LDA gives tetragonal CoAgCu₂ (P4/mmm, No. 123) (under an applied pressure of 5 GPa) a magnetic moment of 0.37 Bohr magnetons per atom.
PBE predicts that monoclinic ordered Zr₀.₂₅Ti₀.₇₅WSi₂ (Pm, No. 6) (uniaxial [100] strain of -1.5%) has a magnetic moment of 0.00 Bohr magnetons per atom.
r²SCAN+rVV10 predicts that rhombohedral MnSbS₃ (R3̄, No. 148) has a magnetic moment of 0.00 Bohr magnetons per atom.
PBE gives PtMn3 (Pm-3m) (remark: not the ground state) a magnetic moment of 0.53 Bohr magnetons per atom.
PBEsol gives tetragonal Li₂LaNdO₄ (I4̄m2, No. 119) a magnetic moment of 0.38 Bohr magnetons per atom.
PBE+U gives ilmenite NiTiO3 (R-3) a magnetic moment of 0.00 Bohr magnetons per atom. Experiment gives it a saturation moment per atom of 0.446 μB (in a saturating field, 1.5 K, pulsed-field magnetisation).
PW91 predicts that hexagonal ScFeGe (P6̄2m, No. 189) has a magnetic moment of 0.49 Bohr magnetons per atom.
LDA (VWN) predicts that tetragonal CsTiICl₂ (P4/mmm, No. 123) (uniaxial [100] strain of -1.5%) has a magnetic moment of 0.40 Bohr magnetons per atom.
LDA gives VAg3 (Pm-3m) (+0.5% uniaxial strain along [111]) a magnetic moment of 0.84 Bohr magnetons per atom.
LDA gives rhombohedral Co₃Pd (R3̄m, No. 166) (-3% equibiaxial strain in (0001)) a magnetic moment of 1.29 Bohr magnetons per atom.
r²SCAN gives FeVAlO4 (Imma) a magnetic moment of 0.29 Bohr magnetons per atom.
PBEsol gives CrS2 (Fd-3m) (-1.5% biaxial strain in the (001) plane) a magnetic moment of 0.67 Bohr magnetons per atom.
PBE+U gives hexagonal Ba₃Ni₂WO₉ (P6₃/mmc, No. 194) a magnetic moment of 0.13 Bohr magnetons per atom.
PBE predicts that tetragonal TiNbO₄ (I4̄m2, No. 119) has a magnetic moment of 0.10 Bohr magnetons per atom.
LDA predicts that tetragonal VFe₂Co (P4/mmm, No. 123) (uniaxial [100] strain of +0.75%) (remark: doubtful) has a magnetic moment of 1.07 Bohr magnetons per atom.
PBEsol predicts that monoclinic Mn₂PCl (Cm, No. 8) (+1.2% equibiaxial strain in (001)) has a magnetic moment of 0.00 Bohr magnetons per atom.
PBE+U predicts that orthorhombic AgFeF₄ (Cmmm, No. 65) has a magnetic moment of 0.00 Bohr magnetons per atom.
optB88-vdW predicts that tetragonal CoNbMo₂O₁₀ (P4mm, No. 99) has a magnetic moment of 0.29 Bohr magnetons per atom.
PBE+U predicts that Li2MnF4 (Cmmm) has a magnetic moment of 0.71 Bohr magnetons per atom.
PBE+U gives orthorhombic RbMnAsO₄ (Pnma, No. 62) a magnetic moment of 0.00 Bohr magnetons per atom.
PBE gives trigonal TaReSe₃Te (P3m1, No. 156) a magnetic moment of 0.00 Bohr magnetons per atom.
PBEsol gives orthorhombic Mn₃AuZn₄ (Cmmm, No. 65) a magnetic moment of 1.10 Bohr magnetons per atom.
r²SCAN predicts that siderite (iron carbonate) (opposite spins on successive (101̄0) layers) has a magnetic moment of 0.00 Bohr magnetons per atom.
revTPSS predicts that ilmenite-type manganese metagermanate (R3̄, No. 148) (uniaxial [0001] strain of -3.6%) has a magnetic moment of 0.00 Bohr magnetons per atom.